Computed values

| Formula | Symmetry | Case | experiment | Functional | Result |
|---|---|---|---|---|---|
| monoclinic Hf$_{5}$NbS$_{8}$ (hafnium niobium sulfide) | #6 | - | - | r2SCAN | shear elastic modulus 45 GPa; Young's modulus 115 GPa |
| trigonal AcCa$_{2}$PBr$_{4}$ | #156 | - | - | r2SCAN | ΔE$_{f}$ -2.1 eV atom⁻¹ |
| Gd2S3-type yttria | #62 | - | Y2O3 (Ia-3): volume 14.87 Å³/atom (diffraction) | r2SCAN | cell volume per atom 13 Å³ per atom |
| BaZrO3 | I4/mcm | - | BaZrO3 (Pm-3m): volume 14.73 Å³/atom (diffraction) | r2SCAN | cell volume per atom 15 Å³ per atom |
| monoclinic CsInS$_{2}$ (cesium indium sulfide) | #15 | substitutional Zn impurity at the In site (Zn$_\text{In}$) | - | r²SCAN, against HSE06's band edges | donor transition level below the conduction band minimum 2.05 eV; acceptor transition level relative to the valence band maximum 1.23 eV; trap depth of the deepest defect level, relative to the nearest band edge 1.23 eV; acceptor-related emission peak energy 1.21 eV; classical barrier for nonradiative carrier capture 0.33 eV |
| orthorhombic Ac$_{2}$BaGeSe$_{2}$ | #59 | - | - | r²SCAN+rVV10 | shear elastic modulus 31 GPa; Young's modulus 77 GPa |
| trigonal Ag$_{3}$O (silver oxide) | #162 | (10$\bar{1}$0) surface | - | r2SCAN | workfunction 5.0 eV |
| monoclinic Y$_{5}$Ta$_{2}$O$_{12}$ (yttrium tantalum oxide) | #12 | - | - | r2SCAN | magnetic moment per atom 0.0 μ_B/atom |
| triclinic Zr$_{4}$HfSc$_{7}$Ba$_{4}$AsS$_{23}$ | #1 | - | - | r2SCAN | high-frequency dielectric constant ε$_{∞}$ (r2SCAN) 5.91 |
| tetragonal Th$_{3}$Ni$_{4}$Sb$_{4}$ (thorium nickel antimonide) | #121 | - | - | r2SCAN | cell volume per atom 24 Å³ per atom |
| rhombohedral NiAl$_{2}$HfO$_{6}$ (nickel aluminum hafnium oxide) | #146 | - | - | r²SCAN+U | density 6.54 g/cc |
| Pd3Be2I | I4/mmm | - | - | r2SCAN | density 7.64 g/cc; energy above the lowest-energy combination of other phases 49 meV atom⁻¹; cohesive energy (E$_{coh}$) 4.02 eV atom⁻¹; DOS at E$_{F}$ 0.18 per eV per atom |
| rhombohedral Zr$_{8}$O$_{3}$N$_{9}$ (40$\bar{4}$1) surface | #148 | - | - | r2SCAN | E$_{surf}$ 1.1 J m⁻² |
| orthorhombic MnBrCl | #59 | - | - | HSE06 | calculated band gap E$_{g}$ 5.0 eV |
| Mg5InSb4 | P-3m1 | - | - | r2SCAN | ΔE$_{f}$ -0.4 eV atom⁻¹ |
| monoclinic intermetallic WRe$_{2}$Rh$_{3}$ | #13 | - | - | r2SCAN | incompressibility 341 GPa |
| ScNb3O6 | R-3 | - | - | r2SCAN | shear elastic modulus 60 GPa; Young's modulus 158 GPa |
| TaNbPt4 | C2/m | - | - | r2SCAN | density 18.46 g/cc; energy above the lowest-energy combination of other phases 9 meV atom⁻¹; cohesive energy (E$_{coh}$) 6.97 eV atom⁻¹; DOS at E$_{F}$ 0.50 per eV per atom |
| tetragonal Mg$_{3}$ZnTe$_{4}$ (magnesium zinc telluride) | #121 | (103) surface | - | r2SCAN | E$_{surf}$ 0.5 J m⁻² |
| SrPdS2 | I41/amd | - | - | r2SCAN | ΔE$_{f}$ -1.4 eV atom⁻¹ |
| trigonal TaSeCl | #157 | - | - | vdW-DF-cx | energy cost of exfoliation per unit area (ΔE$_{exf}$) 20.6 meV Å⁻² |
| gamma-V$_{2}$NaO$_{5}$ | - | - | - | r2SCAN | incompressibility 62 GPa |
| tetragonal CuSr$_{2}$TeF$_{3}$ (102) surface | #129 | - | - | r2SCAN | E$_{surf}$ 0.5 J m⁻² |
| ZrO(OH)2 | P21/c | - | - | r2SCAN | high-frequency dielectric constant ε$_{∞}$ (r2SCAN) 3.84 |